Computed values

Crystal, Space group, Case, experimental value, Method, Remark, Result
Hf₄Zr₃Ti₃Rh₂, R3̄m, superlattice with a 1 + 1 repeat, -, PBEsol, -, formation energy -0.26 eV atom⁻¹
Ti4CoCuAl4, P4mm, 2 + 2 superlattice, -, EAM (force field), -, modulus of rigidity (Hill average) 31.16 GPa; Young's modulus (Voigt–Reuss–Hill average) 82.95 GPa; Voigt-Reuss-Hill Poisson ratio ν_VRH 0.331; polycrystalline longitudinal elastic wave velocity vl 5.326 km/s; transverse elastic wave velocity in the polycrystal 2.677 km/s; Debye temperature from elastic constants 353.9 K
Hf₆SnGeN₂, Amm2, superlattice with a 1 + 1 repeat, -, r2SCAN, -, crystal density 12.82 g/cc; nearest-neighbor distance averaged over all atoms 2.364 Å; unit-cell edge length a 8.675 Å; length of lattice vector b 3.414 Å; unit cell dimension c 11.29 Å; average distance between Ge and its 8 nearest neighbours 2.780 Å
LiScS₂, P3m1, -, -, vdW-DF2, -, CBM effective mass 0.87 m₀
MoBO₄, I4̄, -, -, OFR2, -, volume per atom 13.9 Å³ per atom
Ru3Co2Cu, P3m1, -, -, PBEsol, -, crystal density 10.92 g/cc; nearest-neighbor distance averaged over all atoms 2.506 Å; unit-cell edge length a 2.631 Å; unit cell dimension c 12.30 Å; average distance between Cu and its 12 nearest neighbours 2.605 Å
rhombohedral KNbO3, R3m, -, -, r2SCAN, doubtful: two programs disagree under PBEsol, CBM effective mass 0.78 m₀
FeCoGaGe, P4/nmm, superlattice with a 1 + 1 repeat, -, WC, -, electronic DOS in a window of about ±0.4 eV centered on the Fermi energy 0.590 states/eV per atom
HfPdRuCu, P4/mmm, superlattice with a 1 + 1 repeat, -, HSE06, doubtful: it includes the strain energy of another functional's geometry, formation energy -0.60 eV atom⁻¹
FePtMn₂Ni₄, Amm2, -, -, PBEsol+DMFT, -, max. long-lived d moment (PM state) 3.441 μB; largest instantaneous d-shell magnetic moment 3.628 μB
Li₃AgH₄Se₂S₂, P2, superlattice with a 2 + 2 repeat, -, optB88-vdW, doubtful: it includes the strain energy of another functional's geometry, formation energy -0.66 eV atom⁻¹
Fe₄Ni₂AlGa, P4̄m2, superlattice with a 1 + 1 repeat, -, MS-PBEl, -, electronic DOS in a window of about ±0.4 eV centered on the Fermi energy 0.470 states/eV per atom; near-EF spin polarization -2.09 %; largest local magnetic moment (spin contribution) 2.770 μB
Rb₂AgAuC₄, Pmmm, superlattice with a 1 + 1 repeat, -, PET-OMAD-S (machine-learned potential), -, ω_max(Γ) of the simulation cell 2001 cm-1
Ca2LaGeN, P4/mmm, -, -, PBEsol, -, C33 160.8 GPa; C44 48.91 GPa; Voigt-Reuss-Hill Poisson ratio ν_VRH 0.192; polycrystalline longitudinal elastic wave velocity vl 5.606 km/s; transverse elastic wave velocity in the polycrystal 3.461 km/s; Debye temperature from elastic constants 402.6 K
Ge2SeTe, Pm, -, -, LAK, -, E_onset (α = 10 μm⁻¹) 1.215 eV; R at 589 nm 43.18 %; real refractive index (589 nm) 4.376; imaginary refractive index (589 nm) 1.379; real refractive index (193 nm) 1.034; imaginary refractive index (193 nm) 2.251
Sc4Zn2SeS, Amm2, 1 + 1 superlattice, -, PET-MAD-S 1.6 (machine-learned potential), -, modulus of rigidity (Hill average) 43.07 GPa; Young's modulus (Voigt–Reuss–Hill average) 109.0 GPa; ω_max(Γ) of the simulation cell 304.2 cm-1; Voigt-Reuss-Hill Poisson ratio ν_VRH 0.265; polycrystalline longitudinal elastic wave velocity vl 5.453 km/s; transverse elastic wave velocity in the polycrystal 3.082 km/s
Co₃Al, Fm3̄m, -, -, MACE-MPA-0 (machine-learned potential), -, volume per atom 11.5 Å³ per atom
beta-Ti3Au, Pm-3n, -, -, BEEF-vdW, -, formation energy -0.29 eV atom⁻¹
Sc₄Hf₂TlIn, P4/mmm, superlattice with a 1 + 1 repeat, -, TPSS, -, electronic DOS in a window of about ±0.4 eV centered on the Fermi energy 1.002 states/eV per atom
Al₂SbAs, Cmmm, superlattice with a 1 + 1 repeat, -, PBEsol, -, volume per atom 27.2 Å³ per atom
Y₆PdPtZn₄, Pmmm, superlattice with a 1 + 1 repeat, -, r2SCAN, -, average distance between Pt and its 8 nearest neighbours 3.012 Å
Ba₂Cu₂BiAs, P6̄m2, superlattice with a 1 + 1 repeat, -, vdW-DF2, doubtful: it includes the strain energy of another functional's geometry, formation energy -0.69 eV atom⁻¹
roquesite (CuInS₂), -, -, "formation enthalpy -0.574 eV per atom (give or take 0.034, from 902 to 1,110 K, by Knudsen-cell mass spectrometry)", N12, -, formation energy -0.44 eV atom⁻¹
BaCaSeTe, P2₁/m, -, -, PET-OMAD-S (machine-learned potential), -, modulus of rigidity (Hill average) 22.48 GPa; Young's modulus (Voigt–Reuss–Hill average) 56.32 GPa; Voigt-Reuss-Hill Poisson ratio ν_VRH 0.253; polycrystalline longitudinal elastic wave velocity vl 3.750 km/s; transverse elastic wave velocity in the polycrystal 2.157 km/s; Debye temperature from elastic constants 222.4 K